Simulation summary

According to PBE+U, Ba3 Ca1 Cr4 O12 (space group P1) has a volume of 12.3 Å³ per atom.
According to GGA-PBE, Bi1 Sn1 (space group Cmce) (uniaxially strained by -1.5% along [010]) has a volume of 30.1 Å³ per atom.
At the DFT-LDA level, Al1 As1 In2 Sb2 (space group P3m1) shows a volume of 29.5 Å³ per atom.
At the GFN1-xTB (tight binding) level, C2 Ge2 Si3 Ta1 (space group P3m1) (at p = 6 GPa) shows a volume of 14.3 Å³ per atom.
At the GGA-PBEsol level, Cd3 Se1 Te2 (space group P-3m1) shows a volume of 25.5 Å³ per atom.
According to GGA-PBE, strontium subnitride (space group R-3m) has a volume of 30.5 Å³ per atom.
As measured, Pt3Fe (Pm-3m) has a volume of 14.42 Å³/atom (diffraction). According to MACE-MPA-0 (machine-learned potential), L12 Pt3Fe (space group Pm-3m) (remark: not the ground state) has a volume of 15.0 Å³ per atom.
At the WC level, Ni1 Rh1 (space group R-3m) shows a volume of 12.3 Å³ per atom.
Measurements on SiO2 (P3121) at ambient pressure find a volume of 12.62 Å³/atom (diffraction). At the GGA-PBE level, silica (space group P3221) (at p = 9 GPa) shows a volume of 11.2 Å³ per atom.
Experimentally, Al1 Cu1 (C2/m) has a volume of 14.03 Å³/atom (diffraction). At the GGA-PBE level, Al1 Cu1 (space group Pm-3m) shows a volume of 13.5 Å³ per atom.
According to PBE+D3, C1 Ge2 O2 (space group I-4m2) has a volume of 12.4 Å³ per atom.
Measurements on SrTiO3 (I4/mcm) find a volume of 11.84 Å³/atom (diffraction). At the rigid-ion Morse (force field) level, tetragonal SrTiO3 (space group I4/mcm) (remark: doubtful) shows a volume of 12.1 Å³ per atom.
Experimentally, GdPt3 (Pm-3m) has a volume of 17.12 Å³/atom (diffraction). At the GGA-PBEsol level, GdPt3 (space group Pm-3m) shows a volume of 17.0 Å³ per atom.
At the SevenNet-0 (machine-learned potential) level, YGeSbTe4 (space group I-4m2) shows a volume of 32.9 Å³ per atom.
According to DFT-LDA, tin disulfide (space group I-42d) has a volume of 25.2 Å³ per atom.
According to MACE-MPA-0 (machine-learned potential), V4CN3 (space group P3m1) (remark: doubtful: it relaxed to a cell whose proportions differ from the given one's by over 8%) has a volume of 10.8 Å³ per atom.
When La2Si2O7 (P-1) is measured, the volume is 13.17 Å³/atom (diffraction). At the MACE-MPA-0+D3(BJ) (machine-learned potential) level, lanthanum disilicate (space group Fd-3m) shows a volume of 11.3 Å³ per atom.
At the PET-OMAD-S (machine-learned potential) level, Al2 C1 S1 (space group R3m) (uniaxially strained by -1% along [1-100]) shows a volume of 15.2 Å³ per atom.
At the SevenNet-l3i5 (machine-learned potential) level, Lu2VCrO6 (space group P4/mmm) shows a volume of 11.4 Å³ per atom.
According to DFT-LDA, O6 Pb2 Sn1 Ta1 (space group P4/mmm) has a volume of 13.2 Å³ per atom.
Experimentally, TiSb (P63/mmc) has a volume of 22.91 Å³/atom (diffraction). At the GGA-PBEsol level, NiAs-type titanium monoantimonide shows a volume of 21.3 Å³ per atom.
According to SevenNet-l3i5 (machine-learned potential), Ag1 La1 O2 (space group P63/mmc) has a volume of 19.8 Å³ per atom.
At the PET-MAD-S 1.6 (machine-learned potential) level, Ba2 O8 Si2 Zr1 (space group P4bm) ((001)-plane biaxial strain: -3%) shows a volume of 15.0 Å³ per atom.
At the GGA-PBE level, Hf2 N4 Nb1 Zr1 (space group P2/m) ((001)-plane biaxial strain: -2.4%) shows a volume of 11.3 Å³ per atom.
According to GGA-PBEsol, Cs4ZnCl6 (space group Im-3m) has a volume of 40.1 Å³ per atom.
According to GGA-PBEsol, ordered Ge1.5Si1.5N4 (space group Pm) (uniaxially strained by -0.5% along [001]) has a volume of 11.5 Å³ per atom.
According to PET-OMat-S (machine-learned potential), Bi2RuFeO6 (space group R3) (-2% biaxial strain in the (0001) plane) has a volume of 13.1 Å³ per atom.
According to CHGNet 0.3.0 (machine-learned potential), Co2 O4 Ru1 (space group Imma) (uniaxially strained by +1% along [010]) has a volume of 10.5 Å³ per atom.
At the GGA-PBE level, Ba1 In2 O5 Sr1 (space group Cc) (uniaxially strained by +1% along [100]) shows a volume of 16.8 Å³ per atom.
At the GGA-PBE level, Pd1 Pt3 Si4 (space group Pm) shows a volume of 15.3 Å³ per atom.
According to PBE+D3, Bi1 Na1 Se2 (space group R-3m) has a volume of 27.0 Å³ per atom.
At the GGA-PBE level, yttrium scandate (space group P2/m) ((001)-plane biaxial strain: +0.5%) shows a volume of 12.7 Å³ per atom.